- AlSeH (P1): rVV10 lowest zone-center optical phonon frequency (negative if imaginary) 62.21 cm^-1
- ZnNi2Nb (P4/mmm): DFT-PBEsol bulk modulus B 189 GPa
- ZnLiSr (P4/nmm): DFT-HSE06 (remark: doubtful: it relaxed to a cell whose proportions differ from the given one's by over 8%) theoretical VBM–CBM gap 0.00 eV
- SnAs (P63/mmc): M06-SX volume 23.6 A^3/atom
- BaGd2O3 (C2/m): SevenNet-0 (machine-learned potential) GH 32.76 GPa, Hill-averaged Young's modulus 87.77 GPa, Poisson's ratio (Hill) 0.340, speed of sound (longitudinal, polycrystalline) 4.085 km s⁻¹, aggregate shear-wave velocity VS 2.012 km s⁻¹, elastic Debye temperature θD 261.1 K
- Sn3S2Se4 (Cm), +1.5% (001) biaxial strain: rVV10 (remark: without LO-TO splitting) highest optical phonon frequency at Γ 271 cm^-1
- BiInRb2BrCl5 (P1): DFT-HSE06 E_f -1.44 eV/atom
- CeLiS2 (R-3m): DFT-HSE06 volume 22.5 A^3/atom
- MgO2 (Cmcm): HSE06+BSE electron–hole binding energy of the lowest direct excitonic state 3.251 eV
- Y2SbSe (R-3m), cell parameters taken from Sc2SbSe: PET-OMat-S (machine-learned potential) lowest zone-center optical phonon frequency (negative if imaginary) 160.8 cm^-1
- YScTi (I4mm), on the lattice of YScZr: PBEsol+DMFT maximum dynamically screened moment of a d shell in the paramagnetic state 0.388 Bohr magnetons, largest instantaneous d-shell magnetic moment 1.732 Bohr magnetons, quasiparticle mass renormalization 1.142
- Hg4SSe3 (P3m1): DFT-r2SCAN (remark: without LO-TO splitting) highest optical phonon frequency at Γ 244 cm^-1
- Ag2GeMoN4 (I-4): DFT-HSE06 (remark: doubtful: two programs disagree under PBEsol) E_f 0.20 eV/atom
- ZnLu (Pm-3m), cell parameters taken from ScZn: DFT (LDA) single-crystal elastic constant C44 79.35 GPa, Poisson's ratio (Hill) 0.331, speed of sound (longitudinal, polycrystalline) 4.072 km s⁻¹, aggregate shear-wave velocity VS 2.047 km s⁻¹, elastic Debye temperature θD 264.6 K
- Zn4Pt3Rh (P4/mmm): DFT-HSE06 (remark: without LO-TO splitting) highest optical phonon frequency at Γ 230 cm^-1
- AgAl (P42/mmc): optPBE-vdW volume 17.2 A^3/atom; vs measured: AgAl (R-3m): volume = 17.18 Å³/atom (diffraction)
- SnAgPd2 (P4/mmm), cell parameters taken from Au2AgSn: SCAN density of states N(E) averaged over approximately EF ± 0.2 eV 0.385 states/eV per atom
- Ga3Cu2Y (P6/mmm): PET-MAD-S 1.6 (machine-learned potential) bulk modulus B 85 GPa
- AgScSe2 (I-42d): DFT-HSE06 theoretical VBM–CBM gap 2.65 eV
- PuCl3 (P63/m), +1.5% (0001) biaxial strain: sX-LDA max. atomic spin moment ms 5.000 Bohr magnetons
- Ir2As2TeSe (P21): DFT (LDA) (remark: doubtful: it includes the strain energy of another functional's geometry) E_f -0.47 eV/atom
- Mg2SiO4 (P-3m1): vdW-DF-cx theoretical direct gap Eg,dir 4.865 eV; vs measured: Mg2SiO4 (forsterite, Pnma): band gap = 7.8 eV
- BeZn4SeTe4 (Imm2), +0.5% biaxial strain in the (100) plane: DFT-PBEsol lowest zone-center optical phonon frequency (negative if imaginary) 44.18 cm^-1, one-third of the trace of the high-frequency dielectric tensor 8.469, static refractive index n(0) averaged over directions 2.910
- IrNaF6 (R-3): DFT-r2SCAN D_calc 4.739 g/cc, mean nearest-neighbour (NN) spacing 1.938 Å
- BeSiBi2 (I-42d): PET-OMAD-S (machine-learned potential) E_f 0.32 eV/atom
- AlGaInYSb4 (Pm): optPBE-vdW volume 35.0 A^3/atom
- PtLaAs (I41md), -1.5% (110) biaxial strain: DFT-HSE06 (remark: without LO-TO splitting) highest optical phonon frequency at Γ 246 cm^-1
- PtBa3O4 (I4/mmm), +0.5% (001) biaxial strain: BEEF-vdW lowest zone-center optical phonon frequency (negative if imaginary) 30.16 cm^-1
- AgRu2 (P-6m2): DFT-PBEsol volume 14.4 A^3/atom
- GaInAl2N4 (Amm2): DFT-r2SCAN (remark: without LO-TO splitting) highest optical phonon frequency at Γ 736 cm^-1
- Ir7NiTa4 (C2/m), +2% (001) biaxial strain: r2SCAN+rVV10+SOC density of states N(E) averaged over approximately EF ± 0.4 eV 0.549 states/eV per atom, strain-induced change in total energy 18.06 meV/atom, direction-averaged in-plane stress σip (positive for tension) 9.386 GPa
- Al2CuNi (P3m1): SevenNet-l3i5 (machine-learned potential) (remark: without LO-TO splitting) highest optical phonon frequency at Γ 327 cm^-1